DFT results

Q: What does DFT-PBEsol give for LuYSc2O6 (Imm2)?
A: The energy of formation is -3.54 eV/atom.

Q: What does PET-OMAD-S (machine-learned potential) give for ordered Si0.5Ge0.4Sn0.1 (R3m) ((0001) in-plane biaxial strain of -0.8%)?
A: The volume is 22.1 Å³/atom.

Q: What does GW (G₀W₀@PBE) give for MoSeTe (R3m) (shear strain of +6.75% between the [1-100] and [11-20] directions)?
A: The theoretical smallest direct gap is 1.530 eV.

Q: What does DFT-PBE give for Y2SiGeO7 (Cm)?
A: The mean electron mass is 0.49 m_e.

Task: estimate the WC result for W2MoO9 (Cmmm).
Answer: volume 15.0 Å³/atom

Q: What does PBE+D3(BJ) give for Mo3ReS8 (Pmm2) (-3% uniaxial deformation along [100])?
A: The theoretical band gap is 0.00 eV.

In experiments on SiSe2 (phase not stated), the formation enthalpy is -177.6 kJ/mol (single crystal, 298.15 K, fluorine combustion calorimetry).
Task: estimate the DFT-PBEsol result for silicon diselenide (P6_222).
Answer: energy of formation -0.16 eV/atom

Q: What does PET-OMat-S (machine-learned potential) give for In2GaAlSb4 (R3m) ((0001) in-plane biaxial strain of +1%)?
A: The energy relative to the unstrained cell is 1.780 meV/atom and the mean in-plane stress, positive in tension is 0.846 GPa.

Q: What does optB86b-vdW give for rhombohedral sodium niobate (R3c) (+1.5% strain along the [0001] axis, no transverse cell relaxation)?
A: The mean electron mass is 1.02 m_e.

Task: estimate the DFT-PBE result for NbZr3O8 (Pmm2).
Answer: energy of formation -3.11 eV/atom

Task: estimate the DFT-PBE result for L12 NiPt3 (Pm-3m) (-1.2% biaxial strain in the (110) plane).
Answer: volume 14.4 Å³/atom

In experiments on SnO2 (cassiterite, P42/mnm), the static permittivity is 14 (natural mineral grains).
Q: What does DFT-PBE give for tin dioxide (P3_221)?
A: The static permittivity is 7.6.

Task: estimate the rev-vdW-DF2 result for ordered PdSe0.5S1.5 (Pc) ((001) in-plane biaxial strain of +0.8%).
Answer: density of states within about 0.4 eV of the Fermi level 0.177 states/eV per atom, energy relative to the unstrained cell 0.835 meV/atom and mean in-plane stress, positive in tension 0.973 GPa

In the lab, LuIn3 (Pm-3m) shows a Debye temperature of 151 K (single crystal, Grüneisen-Bloch fit to resistivity).
Q: What does PW91 give for LuIn3 (Pm-3m)?
A: The Poisson's ratio (Hill average) is 0.324, the longitudinal speed of sound in a polycrystal is 3.088 km/s, the transverse speed of sound in a polycrystal is 1.575 km/s and the elastic Debye temperature is 180.8 K.

Task: estimate the DFT (r2SCAN) result for ScCu2InO4 (P-3m1) ((0001) in-plane biaxial strain of -3%).
Answer: theoretical band gap 1.07 eV

Q: What does rVV10 give for MgSn3O4 (P4mm)?
A: The elastic constant C44 is -4.04 GPa.

Task: estimate the DFT-PBEsol result for Ga3PSb2 (I-4m2) (on the lattice of Ga3AsSb2).
Answer: mean distance to the nearest neighbour 2.557 Å and mean distance from the P site to its 4 nearest neighbours 2.474 Å

Task: estimate the DFT-PBEsol result for MnPdTe2 (P-3m1) (-1.5% strain along the [0001] axis, no transverse cell relaxation).
Answer: density of states within about 0.2 eV of the Fermi level 0.554 states/eV per atom, spin polarisation near the Fermi level 6.54 %, largest spin moment on one atom 3.450 μB, energy relative to the unstrained cell 1.937 meV/atom and uniaxial stress, positive in tension -1.875 GPa

In the lab, Bi2Te3 (R-3m) shows a smallest direct gap of 0.18 eV.
Task: estimate the DFT-PBEsol result for Bi2Te3 (R-3m).
Answer: theoretical smallest direct gap 0.204 eV

In the lab, GaSb (F-43m) shows a shear modulus of 34.2 GPa (isotropic average of measured elastic constants), a Young's modulus of 76 GPa (sphalerite), a C11 of 88.42 GPa (zincblende, 298 K), a C12 of 40.2 GPa (300 K), a C44 of 43.2 GPa (ZnS type, single crystal, adiabatic) and a Poisson's ratio of 0.3 (sphalerite).
Task: estimate the DFT-PBEsol result for zinc-blende GaSb (F-43m).
Answer: shear modulus (Hill average) 31.03 GPa, Young's modulus (Hill average) 77.67 GPa, elastic constant C11 81.27 GPa, elastic constant C12 37.48 GPa, elastic constant C44 39.20 GPa and Poisson's ratio (Hill average) 0.251

Task: estimate the DFT-PBEsol result for SnGeSi2O8 (Imm2) ((001) in-plane biaxial strain of -2%).
Answer: lattice constant a 6.040 Å, lattice constant b 6.189 Å, lattice constant c 5.830 Å, density 5.723 g/cm³, mean distance to the nearest neighbour 1.802 Å and shortest distance from O to its first shell of neighbours 1.756 Å

Task: estimate the DFT (LDA) result for 4Hb-tantalum diselenide ((0001) in-plane biaxial strain of -3.6%).
Answer: density of states within about 0.4 eV of the Fermi level 0.496 states/eV per atom, energy relative to the unstrained cell 37.36 meV/atom and mean in-plane stress, positive in tension -8.753 GPa

Task: estimate the DFT-PBE result for Cd3In2GeO8 (Cm) (-2% uniaxial strain along [100]).
Answer: mean electron mass 0.16 m_e

Task: estimate the rigid-ion Morse (force field) result for ordered Mg0.125Zn0.875O (Pm) (-1.5% uniaxial deformation along [001]).
Answer: energy relative to the unstrained cell 0.829 meV/atom and uniaxial stress, positive in tension -1.499 GPa

Task: estimate the DFT-PBE result for MgY2Te4 (P-6m2) ((0001) in-plane biaxial strain of -1%) (remark: without LO-TO splitting).
Answer: top optical phonon 233 cm-1

Task: estimate the DFT-PBE result for Ni2AlFe (P4/mmm) (in the unit cell of Ni2MnFe).
Answer: net moment 0.83 μB/atom

Q: What does SCAN give for Pb3HgVP4 (P-43m) (remark: doubtful)?
A: The density of states within about 0.2 eV of the Fermi level is 0.432 states/eV per atom.

Q: What does PBEsol+D3 give for HgZn2Sn3P6 (P-4m2) ((001) in-plane biaxial strain of +1.5%)?
A: The theoretical band gap is 0.00 eV.

Task: estimate the PET-OMAD-S (machine-learned potential) result for KLaAsCl (R3m).
Answer: lowest optical phonon at the zone centre (negative if imaginary) 80.62 cm⁻¹

Q: What does DFT-PBEsol give for Ga2AlP3 (P3m1) (-2% uniaxial deformation along [0001])?
A: The mean transverse strain is 0.416 %.

Q: What does PBE+D3(BJ) give for NaGaSSe (R3m) (remark: without LO-TO splitting)?
A: The top optical phonon is 300 cm-1.

Task: estimate the optB88-vdW result for WSTe (R3m) (ε_biax = +1% in the (0001) plane, all other strains zero).
Answer: energy relative to the unstrained cell 2.954 meV/atom and mean in-plane stress, positive in tension 2.081 GPa